First-principles data

| compound | space group | system | functional | remark | result | lab value |
|---|---|---|---|---|---|---|
| CsNaS | P-6m2 | - | SCAN | - | volume 32.2 Å^3/atom | CsNaS (P4/nmm): volume = 30.43 Å³/atom (diffraction) |
| Cs4PdPtH4 | Cmmm | - | LDA | doubtful: it includes the strain energy of another functional's geometry | ΔH_f -0.34 eV per atom | - |
| La4Se3O4 | Amm2 | -0.8% biaxial strain in the (010) plane | r²SCAN | doubtful: the k-mesh, or the interpolation on it, may be too coarse | one-third of the trace of the high-frequency dielectric tensor 7.939 | - |
| 2H-WSe2 | P63/mmc | +2.4% shear strain between [11-20] and [1-100] | r2SCAN+D3(BJ) | - | lowest zone-center optical phonon frequency (negative if imaginary) 22.00 cm^-1 | - |
| In4Al3P6As | Cm | keeping the In4Al3P6Sb lattice | PBEsol | without LO-TO splitting | highest optical phonon frequency at Γ 412 cm^-1 | - |
| ordered W0.25Mo0.75N | Pmm2 | - | PBEsol | - | DOS near E_F (about ±0.2 eV) 0.532 states/eV per atom; G_Hill 177.3 GPa; E_VRH 460.4 GPa; Hill-averaged Poisson ratio 0.299; longitudinal wave velocity of the polycrystalline aggregate 7.488 km s⁻¹; transverse sound velocity v_t of the polycrystalline aggregate 4.012 km s⁻¹ | - |
| orthorhombic CsPbBr3 | Pnma | +2.4% uniaxial strain along [100], other dimensions held | PBEsol | without LO-TO splitting | highest optical phonon frequency at Γ 144 cm^-1 | - |
| Sr6PbO8 | Fm-3m | - | mBJ | - | conduction-band effective mass 0.70 mₑ | - |
| Mg6SO3Se2 | P1 | +1% biaxial strain parallel to (100) | DD-RSH-CAM | - | theoretical band-gap energy 3.53 eV | - |
| Ni3Ge | I4/mmm | - | r2SCAN+rVV10 | - | DOS near E_F (about ±0.2 eV) 0.631 states/eV per atom; average v_F 3.833 10⁵ m/s | - |
| Nb5Cr | Cmmm | - | PET-OMat-S (machine-learned potential) | - | volume 17.2 Å^3/atom | - |
| Cd2Zn3S4Se | I-4m2 | - | PBEsol | doubtful | one-third of the trace of the high-frequency dielectric tensor 6.606; orientation-averaged phonon thermal conductivity at room temperature 5.582 W/(m K); lattice thermal conductivity κ_⊥ (normal to c) at room temperature 6.533 W/(m K); κ_l,avg (300 K, no isotope scattering) 5.751 W/(m K); static refractive index n(0) averaged over directions 2.570 | - |
| Cs3RbNa2Sb2 | P3m1 | - | LDA | - | conduction-band effective mass 0.15 mₑ | - |
| ordered GaP0.75Sb0.25 | I-42m | keeping the In4P3Sb lattice | HISS | - | theoretical band-gap energy 0.47 eV | - |
| AlGa3O4F4 | P3m1 | - | DD-RSH-CAM | - | theoretical band-gap energy 7.21 eV | - |
| ordered Hf0.5Ti0.5Se2 | C2/m | - | LDA | doubtful: it includes the strain energy of another functional's geometry | ΔH_f -1.20 eV per atom | - |